Computed values

GeSi7C7Sn (Cm, #8), neutral Sn on the Si site (Sn_Si) (site 2 of 7), 48 atoms/cell; DFT-PBEsol (remark: doubtful: the cell isn't fully relaxed); DOS near EF (about ±0.4 eV) 0.079 states/eV per atom
ScTi2Al4 (I4/mmm, #139), substitutional W on the Ti site (W_Ti), substitution level 1/8; DFT-HSE06; DOS near EF (about ±0.4 eV) 0.529 states/eV per atom
purple plague (AuAl2) (Fm-3m, #225), substitutional Cd on the Al site (Cd_Al), substitution level 1/16; vdW-DF2; DOS near EF (about ±0.4 eV) 0.299 states/eV per atom
HfGe2 (C2/c, #15), substitutional Al on the Ge site (Al_Ge) (6-fold site), substitution level 1/20; GAM; DOS near EF (about ±0.4 eV) 0.289 states/eV per atom
Co3Ni2ZnSi9 (C2), middle pair; DFT-r2SCAN; DOS near EF (about ±0.4 eV) 0.321 states/eV per atom
WPd2Ag (P4/mmm, #123); DFT-r2SCAN; DOS near EF (about ±0.4 eV) 0.514 states/eV per atom
Pd2AuZn (P4/mmm); DFT-HSE06; DOS near EF (about ±0.4 eV) 0.197 states/eV per atom
Ba2TiNbO6 (Fm-3m, #225); r2SCAN+rVV10+SOC; DOS near EF (about ±0.4 eV) 0.224 states/eV per atom
ScZrS (P4/nmm, #129), substitutional Mo on the Sc site (Mo_Sc), substitution level 1/8; DFT (LDA); DOS near EF (about ±0.4 eV) 0.866 states/eV per atom
FeRh4Si2 (R-3m, #166); DFT-HSE06; DOS near EF (about ±0.4 eV) 0.223 states/eV per atom; spin polarization near the Fermi level -9.87 %; highest spin magnetic moment among all atomic sites 3.579 μ_B
Ca3ScAu4 (P4/mmm, #123); SG4; DOS near EF (about ±0.4 eV) 0.602 states/eV per atom
Nb6MnRh (Pm-3, #200), substitutional Ir on the Rh site (Ir_Rh), substitution level 1/4; DFT-HSE06; DOS near EF (about ±0.4 eV) 0.577 states/eV per atom
RuFeIr4 (Pmmm, #47), neutral Ru vacancy defect (Vac_Ru), 36 atoms/cell; DFT-PBEsol; DOS near EF (about ±0.4 eV) 1.056 states/eV per atom; spin polarization near the Fermi level -2.47 %; net spin magnetic moment per cell 11.5 μ_B; highest spin magnetic moment among all atomic sites 2.254 μ_B
In3Ga3Se8 (R-3m); BEEF-vdW; DOS near EF (about ±0.4 eV) 0.276 states/eV per atom
HfNb2B4 (Immm, #71), substitutional Ga on the B site (Ga_B) (9-fold site), substitution level 1/20; r2SCAN+SOC; DOS near EF (about ±0.4 eV) 0.175 states/eV per atom
tetragonal spinel CuCr2O4; optPBE-vdW; DOS near EF (about ±0.4 eV) 0.554 states/eV per atom; spin polarization near the Fermi level 98.12 %; highest spin magnetic moment among all atomic sites 2.588 μ_B; vs lab value: ordered moment 2.61 μB (for Cr, the total of its ferrimagnetic and antiferromagnetic components, at 2 K, by neutron diffraction, on a powder)
Sr2MgAu3Al4 (C222), Pb substituting for Al (site 1 of 3), 1 in 12; DFT-PBEsol; DOS near EF (about ±0.4 eV) 0.479 states/eV per atom
NbAu2 (P6/mmm, #191), substitutional Mn on the Nb site (Mn_Nb), substitution level 1/9; r2SCAN+rVV10; DOS near EF (about ±0.4 eV) 0.354 states/eV per atom; spin polarization near the Fermi level 8.48 %; highest spin magnetic moment among all atomic sites 4.305 μ_B
LaYRh4Si4 (P4/mmm), neutral Y vacancy, 40-atom cell; r2SCAN+SOC; DOS near EF (about ±0.4 eV) 0.427 states/eV per atom
AuAg3 (I4/mmm, #139), substitutional Hg on the Au site (Hg_Au), substitution level 1/8; DFT-HSE06; DOS near EF (about ±0.4 eV) 0.234 states/eV per atom
ordered Zr0.625Ti0.375N (Cmm2, #35), substitutional Mo on the Zr site (Mo_Zr) (site 1 of 4), substitution level 1/10; DFT-PBEsol; DOS near EF (about ±0.4 eV) 0.368 states/eV per atom
ordered Zr0.75Ti0.25Rh (P4/mmm, #123), substitutional Ta on the Zr site (Ta_Zr) (12-fold site), substitution level 1/12; DFT-PBEsol; DOS near EF (about ±0.4 eV) 0.941 states/eV per atom
Y4CuZn2Ga (R-3m, #166), substitutional Hg on the Zn site (Hg_Zn), substitution level 1/8; DFT-HSE06; DOS near EF (about ±0.4 eV) 0.617 states/eV per atom
Hf7TiC6N2 (Cm), neutral C-on-N antisite (site 2 of 2), 32-atom cell; DFT-PBEsol; DOS near EF (about ±0.4 eV) 0.155 states/eV per atom